| Formula | Symmetry | System | Functional | Remark | Result | experiment |
|---|---|---|---|---|---|---|
| Al3CuRu | I4mm | Pb_{Al} center (next to 2 Al, 4 Cu and 4 Ru), 1 in 15 | DFT (PBEsol) | doubtful | D(E) averaged from about 0.4 eV below to about 0.4 eV above E_F 0.353 states/eV per atom | - |
| BaN2 | C2/c | Zr_{Ba} center, 25% Zr | DFT (PBEsol) | - | D(E) averaged from about 0.4 eV below to about 0.4 eV above E_F 0.468 states/eV per atom | - |
| GeSSb2Te3 | R3m | V_{Ge}^{0} center, 28-atom cell, from the pure elements | DFT-LDA | - | formation energy E_f 1.2 eV | - |
| GaMnNi2(100) slab | I4/mmm | 7.5 Å film | DFT-LDA | - | magnetization M 1.0 μB per atom | - |
| AlN4Sc3(010) slab | C2/m | 4.6 Å film | DFT (PBEsol) | - | calculated direct gap E_g,dir 0.378 eV | - |
| diamond cubic Si | Fd-3m | Al substituting for Si, 6.25% Al | PW91 | - | calculated maximum gap around the Fermi energy 0.389 eV; calculated HOMO-LUMO gap 0.000 eV | undoped Si (diamond cubic, Fd-3m): band gap 1.12 eV (300 K, absorptance spectroscopy with Tauc analysis) |
| NiPtZn2(110) slab | Pmmm | 8.6 Å film | vdW-DF-cx | - | D(E) averaged from about 0.2 eV below to about 0.2 eV above E_F 0.384 states/eV per atom | - |
| stishovite (SiO2) | P42/mnm | N substituting for O, under +1% of biaxial strain in the (001) plane, 3.12% N | HSEsol | - | calculated maximum gap around the Fermi energy 4.403 eV; calculated HOMO-LUMO gap 2.839 eV; M_tot per cell 1 μB; largest single-site spin moment (m_max) 0.597 μB | undoped SiO2 (P42/mnm): optical gap 8.75 eV (single crystal, 290 K, optical absorption threshold) |